First-principles data

| formula | symmetry | case | functional | remark | result | measured |
|---|---|---|---|---|---|---|
| Ti₂SiAsTe₂ | - | 2D sheet | r²SCAN | - | work function 4.82 eV | - |
| silver sulfide (AgS₂) | Fmmm | Cd(Ag), 1 out of 10 | r2SCAN+D3(BJ) | - | lattice constant a 3.709 Å; lattice constant b 10.51 Å; lattice constant c 12.76 Å; mean distance from the doped site to its 4 nearest neighbours 2.625 Å; change in volume per atom 0.555 % | - |
| radium lanthanum osmium oxide (Ra₂LaOsO₆) | Fm3̄m | (110)-oriented surface, thickness t = 6.1 Å | HSE06 | not the ground state | calculated band gap 1.27 eV | - |
| MgVF6 | R-3 | S substituting for F, 1 in 24 | r²SCAN | - | spin polarisation near the Fermi level 99.25 %; net spin moment of the cell 3 μB; largest spin moment on one atom 0.844 μB | - |
| uranium bismuth oxide (UBi₂O₆) | P3̄m1 | (112̄0)-oriented surface, thickness t = 3.9 Å | HSE06 | - | mean distance to the nearest neighbour 2.090 Å; distance between the film's outermost nuclei 2.432 Å; shortest distance between two atoms 1.986 Å | - |
| CdBaOPo | P6₃mc | (112̄0)-oriented surface, thickness t = 11.1 Å | GGA-PBEsol | - | ionization energy 4.48 eV | - |
| Sc5Sb4S | I4/mmm | (110) surface, 8.6 Å film | r2SCAN+SOC | doubtful: it includes the strain energy of another functional's geometry | surface energy 0.52 J/m2 | - |
| TiTa2NbCo8 | Cm | - | r²SCAN | - | density of states within about 0.4 eV of the Fermi level 1.087 states/eV per atom; spin polarisation near the Fermi level 1.33 %; largest spin moment on one atom 1.536 μB | - |
| sodium actinium lead sulfide (NaAcPb₂S₄) | I4/mmm | (100)-oriented surface, thickness t = 8.9 Å | HSEsol | - | calculated smallest direct gap 1.697 eV | - |
| calcite-type ScBO₃ | R3̄c | - | r²SCAN | - | volume 10.0 Å³/atom | volume 9.93 Å³/atom (diffraction) |
| MgY2Ni | P4/mmm | Al substituting for Ni, 25% Al | r²SCAN | - | lattice constant a 3.540 Å; lattice constant c 7.635 Å; mean distance from the doped site to its 8 nearest neighbours 3.060 Å; change in volume per atom 1.793 % | - |
| Ge₂BiInTe₅ | P3m1 | Al(In), 1 out of 4 | r2SCAN+rVV10 | - | density of states within about 0.4 eV of the Fermi level 0.252 states/eV per atom | - |
| ZrNb3C4 | R-3m | neutral Zr vacancy, 32-atom cell | AM05 | - | density of states within about 0.4 eV of the Fermi level 0.342 states/eV per atom | - |
| In₅AsSb₄ | R3̄m | - | rev-vdW-DF2 | - | calculated band gap 0.00 eV | - |
| barium calcium silver arsenide (BaCaAg₂As₂) | P3̄m1 | - | r²SCAN | - | lattice constant a 4.550 Å; lattice constant c 8.316 Å | - |
| 2H-CuYO₂ | P6₃/mmc | Zn(Cu), 1 out of 8 | MS1 | doubtful: it includes the strain energy of another functional's geometry | substitution energy 1.00 eV | - |
| CoCuO3 | R-3 | - | MS-B86bl | - | density of states within about 0.4 eV of the Fermi level 0.782 states/eV per atom | - |
| NbRh4Al5 | P4/mmm | - | HSE06 | - | calculated band gap 0.00 eV | - |
| K2TeBr4I2 | C2/m | (001) surface, 6.4 Å film | GAM | - | calculated band gap 2.11 eV | - |
| SnCaGe₃O₉ | C2 | - | rigid-ion Morse (force field) | - | bulk modulus 92 GPa | - |
| PdAu₉Ag₂ intermetallic | P4/mmm | Zn(Au) (site 3 of 4), 1 out of 36 | GGA-PBEsol | - | density of states within about 0.4 eV of the Fermi level 0.291 states/eV per atom | - |
| Y2BiO2 | I4/mmm | In substituting for Bi, 20% In | HISS | - | density of states within about 0.4 eV of the Fermi level 0.126 states/eV per atom | - |
| indium tin telluride (In₂SnTe) | I4̄2d | In(Sn)×, pure-element reservoirs, 32-atom supercell | r2SCAN+D3(BJ) | - | defect formation energy 0.67 eV | - |
| VPd₁₄Al intermetallic | P4/mmm | Vac(Pd)× (site 2 of 5), pure-element reservoirs, 32-atom supercell | PET-OMat-S (machine-learned potential) | - | defect formation energy 1.19 eV | - |
| Ga2Al2N3P | R3m | (11-20) surface, 8.2 Å film | BEEF-vdW | - | calculated band gap 0.74 eV | - |
| rhombohedral InSe | - | Ni(In) (site 2 of 2), 1 out of 14 | GAM | - | largest spin moment on one atom 0.681 μB | - |
| As₂O₃ | - | Si(As) (site 2 of 2) in a sheet, 1 out of 8 | WC | doubtful: it includes the strain energy of another functional's geometry | substitution energy -1.45 eV | - |
| lanthanum ruthenium germanide (LaRu₂Ge₂) | I4/mmm | (100)-oriented surface, thickness t = 4.3 Å | TM | - | work function 4.16 eV | - |
| Ti7Al6 | R-3m | neutral Ti vacancy (6-fold site), 52-atom cell | r²SCAN | - | largest shift of a host atom 0.159 Å | - |
| hafnium tin sulfide (HfSn₂S₆) | C2/m | - | r²SCAN | doubtful: it includes the strain energy of another functional's geometry | energy of formation -0.91 eV/atom | - |
| HgZn3STe3 | P3m1 | (11-20) surface, 6.4 Å film | GGA-PBEsol | - | calculated band gap 1.71 eV | - |
| BaSe₂S | P4̄2₁m | (100)-oriented surface, thickness t = 3.5 Å | mTASK | - | calculated smallest direct gap 1.997 eV | - |